Simulation summary

Q: What does HSE06 hybrid DFT give for BaS2 in Immm (+3.6% biaxial strain in the (010) plane) (remark: without LO-TO splitting)?
A: The maximum zone-center phonon frequency (no LO-TO splitting) is 507 cm^-1.
In experiments on BaS2 (C2/c), the highest zone-centre phonon is 474 cm⁻¹ (nanostructure, Raman).

Task: estimate the DFT (PBEsol) result for RbLaO₂ in #166 (remark: without LO-TO splitting).
Answer: maximum zone-center phonon frequency (no LO-TO splitting) 412 cm^-1

Q: What does r2SCAN meta-GGA give for Sn2GeSiO8 in Cmm2 (remark: without LO-TO splitting)?
A: The maximum zone-center phonon frequency (no LO-TO splitting) is 843 cm^-1.

Task: estimate the MACE-MPA-0 (machine-learned potential) result for IrSb in P63/mmc (+1.2% uniaxial strain along [1-100]) (remark: without LO-TO splitting).
Answer: maximum zone-center phonon frequency (no LO-TO splitting) 170 cm^-1

Task: estimate the r2SCAN meta-GGA result for Pb₃SnS₄ in #38 (remark: without LO-TO splitting).
Answer: maximum zone-center phonon frequency (no LO-TO splitting) 263 cm^-1

Q: What does r2SCAN meta-GGA give for InAu2Bi in Pm (remark: doubtful: it relaxed to a cell whose proportions differ from the given one's by over 8%; without LO-TO splitting)?
A: The maximum zone-center phonon frequency (no LO-TO splitting) is 120 cm^-1.

Q: What does DFT (PBEsol) give for La₃Zn₂Ga in #123 ((100)-plane biaxial strain: -1.5%) (remark: without LO-TO splitting)?
A: The maximum zone-center phonon frequency (no LO-TO splitting) is 127 cm^-1.

Q: What does PET-OMat-S (machine-learned potential) give for TaFeIr₂ in #119 (remark: not the ground state; without LO-TO splitting)?
A: The maximum zone-center phonon frequency (no LO-TO splitting) is 200 cm^-1.